Calculated properties

Calculations on the (110) surface plane of NiCu5Ge2 (nickel copper germanide) (P4/mmm) (no spin) with r²SCAN yield a surface energy of 1.32 J m-2.
With r²SCAN+rVV10, we obtain for the (211) surface of Zn2AsCl (I-42d) a surface energy of 0.52 J m-2.
With an estimate of Ce³⁺'s light (PBEsol ΔSCF and a learned potential's force constants, scaled to measurement), we obtain for sodium calcium phosphate (Pnma) an estimated E_em (Ce³⁺, 5d→4f) of 3.39 eV.
Calculations on K8N18O18Sc9Zr18 (Cm) with r²SCAN yield a G of 88 GPa and a modulus of elasticity in tension of 221 GPa.
Calculations on the (001) surface of BeAl2SiO6 (P21/c) with r²SCAN yield a surface energy of 1.50 J m-2.
With r²SCAN, we obtain for the (110) surface of B20 CoGe (P213) (slab: large) an energy of hydrogen adsorption with the regularized-restored SCAN (r²SCAN) functional of -0.32 eV, an energy of sulfur adsorption with the regularized-restored SCAN (r²SCAN) functional of -1.31 eV and a difference in adsorption energies (H minus S) at the r²SCAN level of 0.99 eV.
With r²SCAN+rVV10, we obtain for Ti2WO7 (titanium tungsten oxide) (P21/m) a volume of 11.7 Å^3/atom.
With r²SCAN, we obtain for the Y-Pd-Au-Hg compound YPd4AuHg (Cmmm) a magnetization M of 0.00 μB per atom.
Calculations on the dimolybdenum phosphide(100) surface (Pnma) with r²SCAN yield a surface energy of 1.99 J m-2.
Calculations on Cu7NiO4 (copper nickel oxide) (R-3m) with r²SCAN yield a bulk modulus of 106 GPa.
Calculations on CsThIr3Si3 (cesium thorium iridium silicide) (P4/nmm) with r²SCAN+rVV10 yield a volume of 23.7 Å^3/atom.
With DD-r²SCANH with spin-orbit coupling, we obtain for YAcSe3 (yttrium actinium selenide) (Cmcm) a computed E_g of 1.68 eV.
Calculations on CrTi4N5 (chromium titanium nitride) (I4/mmm) with r²SCAN yield a volume of 9.4 Å^3/atom.
Calculations on a H(i) center in Ge3Ir2Te3 (R-3) with r²SCAN+rVV10, against HSE06's band edges yield a depth of the donor charge transition level from the CBM of 0.73 eV, an E_A − E_V of 0.16 eV, a deepest defect transition level, from the nearer of the VBM and CBM of 0.16 eV and a formation energy of H_i⁺ at the VBM of 1.10 eV.
With r²SCAN, we obtain for the (10-13) surface plane of V-Ru-Os compound VRu2Os3 (P-62m) a surface energy of 3.16 J m-2.
With r²SCAN, we obtain for the (201) surface plane of ThRu2P2 (thorium ruthenium phosphide) (Pnma) a surface energy of 1.70 J m-2.
Calculations on BCsKRbS5Sn (P-1) with r²SCAN+rVV10 yield a G of 9 GPa and a modulus of elasticity in tension of 24 GPa.
With r²SCAN, we obtain for CHfMgN2Zr (P3m1) a G of 148 GPa and a modulus of elasticity in tension of 358 GPa.
Calculations on FO5PW (P21/c) with HSE06+D3 yield a computed direct band gap of 4.01 eV and a density ρ of 4.84 g/cc.
Calculations on AsCeNZn (P4/nmm) with HSE06 yield a computed E_g of 0.77 eV.
With r²SCAN, we obtain for BaKO6PoSc (F-43m) a volume of 14.2 Å^3/atom.
With r²SCAN, we obtain for KRh4Ga2Bi2 (P4/mmm) a density ρ of 8.97 g/cc, a cohesive energy of the solid of 4.13 eV/atom and a Fermi-level density of states of 0.366 per eV per atom.
Calculations on a H(i) center in As4Cu4S3SeSi4 (Pm) with the study of a defect (r²SCAN, against HSE06's band edges) yield an energy of formation of the defect with the Fermi energy at the gap centre, in the growth limit that favours it of 1.56 eV.
With r²SCAN+rVV10, we obtain for KRhSb (P4/nmm) a bulk modulus of 21 GPa.